{"formula": "AlCdAuS3", "sg": "Cm", "xc": "HSE06", "remark": "without LO-TO splitting", "highest zone-center phonon [cm-1]": 477}
{"formula": "chalcopyrite CdSiAs2", "case": "shear strain of +4.5% between the [110] and [001] directions", "xc": "PBEsol", "remark": "without LO-TO splitting", "highest zone-center phonon [cm-1]": 384}
{"formula": "LuBa2SbO6", "sg": "R-3m", "case": "keeping the Ba2LuBiO6 lattice", "xc": "r²SCAN", "remark": "without LO-TO splitting", "highest zone-center phonon [cm-1]": 693}
{"formula": "ZnAg3La4", "sg": "P4/mmm", "case": "at 8 GPa", "xc": "r²SCAN", "remark": "without LO-TO splitting", "highest zone-center phonon [cm-1]": 143}
{"formula": "Ge5Si2C", "sg": "Cmm2", "xc": "GFN1-xTB (tight binding)", "remark": "without LO-TO splitting", "highest zone-center phonon [cm-1]": 564}
{"formula": "PbSr3O4", "sg": "Amm2", "case": "ε_biax = +4.5% in the (100) plane, all other strains zero", "xc": "PBEsol", "remark": "without LO-TO splitting", "highest zone-center phonon [cm-1]": 277}
{"formula": "CaIn4Sb2", "sg": "R-3m", "xc": "PBEsol", "remark": "without LO-TO splitting", "highest zone-center phonon [cm-1]": 167}
{"formula": "ordered CaS0.5Se0.5", "sg": "R-3m", "case": "(0001) plane strained biaxially by -0.75%", "xc": "PBEsol", "remark": "without LO-TO splitting", "highest zone-center phonon [cm-1]": 269}
{"formula": "Zn2HgCdS4", "sg": "P-42m", "xc": "SOGGA", "remark": "without LO-TO splitting", "highest zone-center phonon [cm-1]": 306}
{"formula": "AgOsY2C", "sg": "P4/mmm", "xc": "HSE06", "remark": "without LO-TO splitting", "highest zone-center phonon [cm-1]": 797}
{"formula": "La2Rh4NiPdB2", "sg": "I4/mmm", "case": "-1.5% uniaxial strain along [001]", "xc": "MACE-MPA-0 (machine-learned potential)", "remark": "without LO-TO splitting", "highest zone-center phonon [cm-1]": 539}
{"formula": "InGa5P6", "sg": "P3m1", "xc": "MACE-MPA-0+D3(BJ) (machine-learned potential)", "remark": "without LO-TO splitting", "highest zone-center phonon [cm-1]": 374}
{"formula": "SrMgAgSn2", "sg": "I-4m2", "case": "+3% uniaxial strain along [001], other dimensions held", "xc": "HSE03", "remark": "without LO-TO splitting", "highest zone-center phonon [cm-1]": 219}
{"formula": "Zn2PdBaGe", "sg": "Imm2", "case": "at 2 GPa", "xc": "PET-MAD-S 1.6 (machine-learned potential)", "remark": "without LO-TO splitting", "highest zone-center phonon [cm-1]": 212}
{"formula": "SnCo2Sc", "sg": "Fm-3m", "xc": "r²SCAN", "remark": "without LO-TO splitting", "highest zone-center phonon [cm-1]": 264}
{"formula": "K5PS", "sg": "P4/mmm", "xc": "SevenNet-l3i5 (machine-learned potential)", "remark": "without LO-TO splitting", "highest zone-center phonon [cm-1]": 170}
{"formula": "SnSe2", "sg": "R-3m", "xc": "rev-vdW-DF2", "remark": "without LO-TO splitting", "highest zone-center phonon [cm-1]": 232}
{"formula": "Sc2Se", "sg": "I4/mmm", "xc": "r²SCAN", "remark": "without LO-TO splitting", "highest zone-center phonon [cm-1]": 299}
{"formula": "wolframite-type TaInO4", "case": "(001) plane strained biaxially by -0.5%", "xc": "HSE12s", "remark": "without LO-TO splitting", "highest zone-center phonon [cm-1]": 859, "experimental value": "unstrained TaInO4 (P2/c): highest zone-centre phonon 829 cm⁻¹ (powder, Raman scattering)"}
{"formula": "ordered Sr0.25Ca0.75O", "sg": "Pm-3m", "xc": "PBEsol", "remark": "without LO-TO splitting", "highest zone-center phonon [cm-1]": 399}
{"formula": "AgAcPb2Se4", "sg": "I4/mmm", "xc": "SevenNet-l3i5 (machine-learned potential)", "remark": "without LO-TO splitting", "highest zone-center phonon [cm-1]": 136}
{"formula": "MoN", "sg": "P63/mmc", "case": "+1% uniaxial strain along [0001]", "xc": "HSE12s", "remark": "without LO-TO splitting", "highest zone-center phonon [cm-1]": 650}
{"formula": "Ti5NbC6", "sg": "P-3m1", "case": "+3% axial strain in the [0001] direction", "xc": "PET-MAD-S 1.6 (machine-learned potential)", "remark": "without LO-TO splitting", "highest zone-center phonon [cm-1]": 690}
{"formula": "Sn3S5Te", "sg": "P31m", "xc": "r2SCAN+D3(BJ)", "remark": "without LO-TO splitting", "highest zone-center phonon [cm-1]": 325}
{"formula": "Nb2LuYO8", "sg": "Cm", "xc": "HSE06", "remark": "without LO-TO splitting", "highest zone-center phonon [cm-1]": 875}
{"formula": "Ag3CdPt6", "sg": "Pm", "case": "ε_biax = +2.25% in the (010) plane, all other strains zero", "xc": "r²SCAN", "remark": "without LO-TO splitting", "highest zone-center phonon [cm-1]": 185}
{"formula": "CuNiTiSi2", "sg": "I-4m2", "case": "keeping the ZrNiCuSi2 lattice", "xc": "r²SCAN", "remark": "without LO-TO splitting", "highest zone-center phonon [cm-1]": 526}
{"formula": "BiGaTe2", "sg": "R-3m", "xc": "PBEsol", "remark": "without LO-TO splitting", "highest zone-center phonon [cm-1]": 118}
{"formula": "InTi2C", "sg": "P63/mmc", "case": "[0001] axis strained by -2.25%, remaining dimensions unchanged", "xc": "PET-OMat-S (machine-learned potential)", "remark": "without LO-TO splitting", "highest zone-center phonon [cm-1]": 639}
{"formula": "ZnCaO2", "sg": "P4/mmm", "xc": "HSE06", "remark": "without LO-TO splitting", "highest zone-center phonon [cm-1]": 569}
{"formula": "tiemannite (HgSe)", "case": "(111) plane strained biaxially by -3%", "xc": "r²SCAN", "remark": "without LO-TO splitting", "highest zone-center phonon [cm-1]": 131, "experimental value": "unstrained HgSe (F-43m): highest zone-centre phonon 132 cm⁻¹ (far-infrared reflectivity)"}
{"formula": "NbAlSr2O6", "sg": "Fm-3m", "case": "(001) plane strained biaxially by +1%", "xc": "PBEsol", "remark": "without LO-TO splitting", "highest zone-center phonon [cm-1]": 825}